SnSi3 in P-4m2 by LAK => volume 24.0 Å³ per atom
graphite (carbon) in P63/mmc, (0001) biaxial strain, ε = -0.5% by r2SCAN+rVV10 => volume 8.6 Å³ per atom [lab value: unstrained C (P63/mmc): volume 8.82 Å³/atom (diffraction)]
TaVO5 in P2/m, P = 5 GPa by PET-OMat-S (machine-learned potential) => volume 12.4 Å³ per atom [lab value: TaVO5 (Pnma) at ambient pressure: volume 16.19 Å³/atom (diffraction)]
Ba2LaTaO6 in R-3, +3% biaxial strain in the (0001) plane by SevenNet-l3i5 (machine-learned potential) => volume 17.2 Å³ per atom